TeSe3O8 (Ama2), -1% uniaxial strain along [010] by HSE06+D3(BJ) -> volume 14.6 Å³ per atom
Al2In2BiAsSb2 (Fmm2) by DFT-HSE06 -> volume 30.9 Å³ per atom
In3Al2Sb5 (I-4m2) by rev-vdW-DF2 -> volume 33.3 Å³ per atom
Ga5P2As2Sb (R3m) by DFT-PBEsol -> volume 22.7 Å³ per atom
CaLaGa4 (Imm2) by vdW-DF2 -> volume 24.8 Å³ per atom
Sc3FeO (Pm-3m) by DFT-PBEsol -> volume 15.7 Å³ per atom
CoPdGe4 (R-3m), -2% (0001) biaxial strain by PET-OMat-S (machine-learned potential) -> volume 16.5 Å³ per atom
MoTaCN (P31m) by PET-OMat-S (machine-learned potential) -> volume 11.4 Å³ per atom
KTaO3 (Pm-3m), -1% uniaxial strain along [111] by DFT-PBEsol -> volume 12.6 Å³ per atom [experiment: unstrained KTaO3 (Pm-3m): volume = 12.69 Å³/atom (298 K, diffraction)]
Ca4Ag3AuP4 (Imm2) by DFT-r2SCAN -> volume 20.8 Å³ per atom
CuSe (Pmmn) by HSE06+D3(BJ) -> volume 16.7 Å³ per atom [experiment: CuSe (P63/mmc): volume = 19.31 Å³/atom (diffraction)]
BeCdO2 (Pmn21) by DFT-HSE06 -> volume 10.3 Å³ per atom